DFT results

Q: What does r²SCAN+SOC give for strontium niobium titanium oxide (Sr2NbTiO6) in No. 123 (-1% axial strain in the [001] direction)?
A: The average DOS within approximately ±0.2 eV of the Fermi level is 0.208 states/eV per atom.

Task: estimate the PBE+D3(BJ) result for AlB5N6 in No. 38 (pressure: 1.5 GPa).
Answer: lattice parameter a 6.370 Å, b-axis lattice constant 2.584 Å, cell parameter along the c axis 13.73 Å, crystallographic density D_x 2.425 g/cm³, average distance from each atom to its closest neighbor 1.472 Å and shortest center-to-vertex distance in the N coordination polyhedron 1.375 Å

Q: What does LDA give for Te2As2S in No. 12 ((100) plane strained biaxially by +2.4%)?
A: The strain energy is 8.458 meV atom⁻¹ and the average in-plane stress (tensile positive) is 2.111 GPa.

Task: estimate the LDA result for an ultrathin sheet of ScSnSbTe4.
Answer: average distance from each atom to its closest neighbor 2.940 Å, distance between the outermost atomic planes 10.65 Å, lattice parameter a 4.195 Å and ⟨d⟩ from the Sc site to its 6 NNs 2.910 Å

Task: estimate the GGA-PBE result for γ-magnesium hydride in No. 60 ((001) plane strained biaxially by -1%).
Answer: static k value 10.9

Q: What does MACE-MPA-0 (machine-learned potential) give for LuTiO2S in P4/mmm?
A: The bulk modulus is 130 GPa.

Task: estimate the GGA-PBE result for KBBF (Be2KBO3F2) ((0001) plane strained biaxially by -1.5%).
Answer: volume 12.3 A^3/atom
In the lab, unstrained Be2KBO3F2 (R32) shows a volume of 11.78 Å³/atom (diffraction).

Task: estimate the RPBE result for indium gallium aluminum antimonide (InGaAl4Sb6) in No. 156 (remark: doubtful: the gap is so narrow that the bands may be inverted).
Answer: m_e* 0.04 mₑ

Task: estimate the r²SCAN result for Au4NI in No. 119.
Answer: crystallographic density D_x 12.88 g/cm³, average distance from each atom to its closest neighbor 2.239 Å, lattice parameter a 7.307 Å, cell parameter along the c axis 4.486 Å and ⟨d⟩ from the I site to its 4 NNs 2.854 Å

Q: What does r²SCAN give for GeSn5N8 in F-43m (-1.5% uniaxial strain along [001])?
A: The crystallographic density D_x is 7.330 g/cm³, the average distance from each atom to its closest neighbor is 2.048 Å, the shortest center-to-vertex distance in the Ge coordination polyhedron is 1.964 Å, the maximum distance from Ge to its first-shell neighbors is 1.964 Å and the average transverse strain is 0.480 %.

Q: What does GGA-PBE give for the Ru-Pt compound RuPt4 in No. 139 ((001) plane strained biaxially by +0.75%)?
A: The lattice parameter a is 2.788 Å, the cell parameter along the c axis is 19.71 Å, the crystallographic density D_x is 19.10 g/cm³, the average distance from each atom to its closest neighbor is 2.743 Å, the shortest center-to-vertex distance in the Pt coordination polyhedron is 2.713 Å and the maximum distance from Pt to its first-shell neighbors is 2.841 Å.

Task: estimate the GGA-PBEsol result for potassium copper vanadium sulfide (KCu3VS4) in No. 215.
Answer: crystallographic density D_x 3.684 g/cm³, average distance from each atom to its closest neighbor 2.307 Å, lattice parameter a 5.691 Å and ⟨d⟩ from the V site to its 4 NNs 2.172 Å

Task: estimate the GGA-PBE result for L12 Co3Ta ((111) plane strained biaxially by +3%).
Answer: average DOS within approximately ±0.2 eV of the Fermi level 0.995 states/eV per atom and Fermi-surface average of v_F 2.458 10⁵ m/s

Task: estimate the GGA-PBEsol result for cubic potassium niobate (shear strain of +1.5% between the [001] and [110] directions).
Answer: average distance from each atom to its closest neighbor 2.154 Å, shortest center-to-vertex distance in the K coordination polyhedron 2.802 Å and maximum distance from K to its first-shell neighbors 2.832 Å

Q: What does AM05 give for MgS in F-43m (remark: without LO-TO splitting)?
A: The highest phonon wavenumber at q = 0 (without LO–TO splitting) is 328 cm^-1.
As measured, MgS (Fm-3m) has a highest zone-centre phonon of 240 cm⁻¹ (infrared spectroscopy).

Q: What does HSE06@PBE give for Ga3In2P3As2 in No. 8?
A: The computed bandgap is 1.15 eV.